First-principles data

According to r2SCAN, Zr2NbIr in P4/mmm has an elastic shear modulus of 34.8 GPa, a modulus of elasticity of 97.3 GPa, a Poisson's ratio ν of 0.40, a ρ_calc of 10.4 g cm⁻³, a bulk modulus of 162 GPa and an elastic anisotropy (universal index) of 2.0.
At the r2SCAN+U level, CaFe2O4 in #62 shows an elastic shear modulus of 96.3 GPa, a modulus of elasticity of 245 GPa, a Poisson's ratio ν of 0.27, a ρ_calc of 4.80 g cm⁻³, a bulk modulus of 179 GPa and an elastic anisotropy (universal index) of 0.07. As measured, it has a density of 4.68 g/cm³ and a bulk modulus of 181 GPa (synchrotron powder diffraction in a diamond anvil cell).
According to r2SCAN, La2Fe2C3 in C2/m has an elastic shear modulus of 52.8 GPa, a modulus of elasticity of 135 GPa, a Poisson's ratio ν of 0.28, a ρ_calc of 6.79 g cm⁻³, a bulk modulus of 101 GPa and an elastic anisotropy (universal index) of 0.94.
According to r2SCAN, Fe6NiV5 in #71 has an elastic shear modulus of 85.7 GPa, a modulus of elasticity of 213 GPa, a Poisson's ratio ν of 0.24, a ρ_calc of 7.22 g cm⁻³, a bulk modulus of 136 GPa and an elastic anisotropy (universal index) of 0.37.
According to r2SCAN, Ag2Pd3Sr in #191 has an elastic shear modulus of 43.5 GPa, a modulus of elasticity of 114 GPa, a Poisson's ratio ν of 0.31, a ρ_calc of 8.79 g cm⁻³, a bulk modulus of 98.9 GPa and an elastic anisotropy (universal index) of 0.16.
According to r2SCAN, C7La4 in #14 has an elastic shear modulus of 40.9 GPa, a modulus of elasticity of 108 GPa, a Poisson's ratio ν of 0.31, a ρ_calc of 5.48 g cm⁻³, a bulk modulus of 96.4 GPa and an elastic anisotropy (universal index) of 0.40.
At the r2SCAN level, In6La5Sc in #71 shows an elastic shear modulus of 20.3 GPa, a modulus of elasticity of 53.9 GPa, a Poisson's ratio ν of 0.33, a ρ_calc of 6.73 g cm⁻³, a bulk modulus of 52.9 GPa and an elastic anisotropy (universal index) of 5.5.
According to r2SCAN, BaCu2V2O8 in I-42d has an elastic shear modulus of 38.9 GPa, a modulus of elasticity of 97.7 GPa, a Poisson's ratio ν of 0.25, a ρ_calc of 4.93 g cm⁻³, a bulk modulus of 65.0 GPa and an elastic anisotropy (universal index) of 0.29.
At the r2SCAN level, Mg2Na3S6U in #12 shows an elastic shear modulus of 30.5 GPa, a modulus of elasticity of 76.2 GPa, a Poisson's ratio ν of 0.25, a ρ_calc of 3.66 g cm⁻³, a bulk modulus of 50.3 GPa and an elastic anisotropy (universal index) of 0.12.
At the r2SCAN level, AuS3SrY in #63 shows an elastic shear modulus of 17.4 GPa, a modulus of elasticity of 47.6 GPa, a Poisson's ratio ν of 0.37, a ρ_calc of 5.68 g cm⁻³, a bulk modulus of 59.3 GPa and an elastic anisotropy (universal index) of 15.
At the r2SCAN level, MgV6Ge6 in P6/mmm shows an elastic shear modulus of 88.0 GPa, a modulus of elasticity of 219 GPa, a Poisson's ratio ν of 0.25, a ρ_calc of 6.44 g cm⁻³, a bulk modulus of 144 GPa and an elastic anisotropy (universal index) of 0.05.
At the r2SCAN+rVV10 level, S4SnZr in #12 shows an elastic shear modulus of 21.0 GPa, a modulus of elasticity of 52.3 GPa, a Poisson's ratio ν of 0.25, a ρ_calc of 4.04 g cm⁻³, a bulk modulus of 26.2 GPa and an elastic anisotropy (universal index) of 4.7.
At the r2SCAN+U level, CuMnAsO6 in P-31c shows an elastic shear modulus of 89.7 GPa, a modulus of elasticity of 230 GPa, a Poisson's ratio ν of 0.28, a ρ_calc of 5.65 g cm⁻³, a bulk modulus of 172 GPa and an elastic anisotropy (universal index) of 0.52.
According to r2SCAN, CuO9Se3 in #9 has an elastic shear modulus of 13.0 GPa, a modulus of elasticity of 30.2 GPa, a Poisson's ratio ν of 0.16, a ρ_calc of 3.65 g cm⁻³, a bulk modulus of 14.0 GPa and an elastic anisotropy (universal index) of 1.6.
According to r2SCAN, PdRhZnZr in #119 has an elastic shear modulus of 61.2 GPa, a modulus of elasticity of 164 GPa, a Poisson's ratio ν of 0.34, a ρ_calc of 9.68 g cm⁻³, a bulk modulus of 174 GPa and an elastic anisotropy (universal index) of 1.1.
At the r2SCAN level, CaY5 in Cm shows an elastic shear modulus of 24.7 GPa, a modulus of elasticity of 60.4 GPa, a Poisson's ratio ν of 0.22, a ρ_calc of 3.89 g cm⁻³, a bulk modulus of 36.1 GPa and an elastic anisotropy (universal index) of 0.07.
According to r2SCAN, CaS2Y in #123 has an elastic shear modulus of 53.7 GPa, a modulus of elasticity of 132 GPa, a Poisson's ratio ν of 0.23, a ρ_calc of 3.68 g cm⁻³, a bulk modulus of 80.9 GPa and an elastic anisotropy (universal index) of 0.79.
According to r2SCAN+U, CrF7La in #14 has an elastic shear modulus of 23.7 GPa, a modulus of elasticity of 59.5 GPa, a Poisson's ratio ν of 0.25, a ρ_calc of 3.97 g cm⁻³, a bulk modulus of 37.7 GPa and an elastic anisotropy (universal index) of 3.1.
According to r2SCAN, AgPd4Zn3 in #47 has an elastic shear modulus of 46.6 GPa, a modulus of elasticity of 127 GPa, a Poisson's ratio ν of 0.36, a ρ_calc of 10.4 g cm⁻³, a bulk modulus of 153 GPa and an elastic anisotropy (universal index) of 3.1.
According to r2SCAN+rVV10, La3SnO in C2/m has an elastic shear modulus of 23.4 GPa, a modulus of elasticity of 61.8 GPa, a Poisson's ratio ν of 0.32, a ρ_calc of 6.29 g cm⁻³, a bulk modulus of 56.4 GPa and an elastic anisotropy (universal index) of 1.3.
According to r2SCAN, CNV4 in #14 has an elastic shear modulus of 149 GPa, a modulus of elasticity of 377 GPa, a Poisson's ratio ν of 0.26, a ρ_calc of 6.05 g cm⁻³, a bulk modulus of 265 GPa and an elastic anisotropy (universal index) of 0.10.
At the r2SCAN level, Sr8RhAu2 in C2/m shows an elastic shear modulus of 9.8 GPa, a modulus of elasticity of 25.6 GPa, a Poisson's ratio ν of 0.31, a ρ_calc of 4.38 g cm⁻³, a bulk modulus of 22.4 GPa and an elastic anisotropy (universal index) of 0.85.
At the r2SCAN level, Ti3NiZn2 in P4mm shows an elastic shear modulus of 64.5 GPa, a modulus of elasticity of 167 GPa, a Poisson's ratio ν of 0.29, a ρ_calc of 6.29 g cm⁻³, a bulk modulus of 134 GPa and an elastic anisotropy (universal index) of 1.7.
At the r2SCAN level, Gd3Ni6Ga2 in Im-3m shows an elastic shear modulus of 54.8 GPa, a modulus of elasticity of 141 GPa, a Poisson's ratio ν of 0.28, a ρ_calc of 9.13 g cm⁻³, a bulk modulus of 108 GPa and an elastic anisotropy (universal index) of 0.47.
According to r2SCAN, Pt3GaB in R32 has an elastic shear modulus of 34.8 GPa, a modulus of elasticity of 98.3 GPa, a Poisson's ratio ν of 0.41, a ρ_calc of 15.1 g cm⁻³, a bulk modulus of 187 GPa and an elastic anisotropy (universal index) of 1.5.
At the r2SCAN+U level, Co2Mn5O21Sr9 in #15 shows an elastic shear modulus of 61.6 GPa, a modulus of elasticity of 156 GPa, a Poisson's ratio ν of 0.27, a ρ_calc of 5.27 g cm⁻³, a bulk modulus of 112 GPa and an elastic anisotropy (universal index) of 0.36.
According to r2SCAN, La3Ga3Ge in Imm2 has an elastic shear modulus of 41.5 GPa, a modulus of elasticity of 101 GPa, a Poisson's ratio ν of 0.22, a ρ_calc of 6.33 g cm⁻³, a bulk modulus of 59.0 GPa and an elastic anisotropy (universal index) of 0.16.
At the r2SCAN+rVV10 level, AuLa5S4 in #12 shows an elastic shear modulus of 34.0 GPa, a modulus of elasticity of 89.3 GPa, a Poisson's ratio ν of 0.31, a ρ_calc of 6.46 g cm⁻³, a bulk modulus of 78.9 GPa and an elastic anisotropy (universal index) of 1.1.
According to r2SCAN, AuCaCuLa in #216 has an elastic shear modulus of 23.4 GPa, a modulus of elasticity of 62.1 GPa, a Poisson's ratio ν of 0.33, a ρ_calc of 7.54 g cm⁻³, a bulk modulus of 60.0 GPa and an elastic anisotropy (universal index) of 0.01.
According to r2SCAN, Ag4GaZn7 in #164 has an elastic shear modulus of 16.9 GPa, a modulus of elasticity of 48.0 GPa, a Poisson's ratio ν of 0.42, a ρ_calc of 8.55 g cm⁻³, a bulk modulus of 94.7 GPa and an elastic anisotropy (universal index) of 5.2.
According to r2SCAN, matlockite-type BaClF in #129 has an elastic shear modulus of 20.8 GPa, a modulus of elasticity of 54.3 GPa, a Poisson's ratio ν of 0.31, a ρ_calc of 4.53 g cm⁻³, a bulk modulus of 46.7 GPa and an elastic anisotropy (universal index) of 0.21. When it is measured, the density is 4.51 g/cm³ (tetragonal, 291 K) and the bulk modulus is 62 GPa.
At the r2SCAN level, AgNbO3 in R3c shows an elastic shear modulus of 35.0 GPa, a modulus of elasticity of 97.2 GPa, a Poisson's ratio ν of 0.39, a ρ_calc of 6.73 g cm⁻³, a bulk modulus of 145 GPa and an elastic anisotropy (universal index) of 1.9. In the lab, AgNbO3 (perovskite type) shows a density of 6.782 g/cm³ (X-ray cell volume).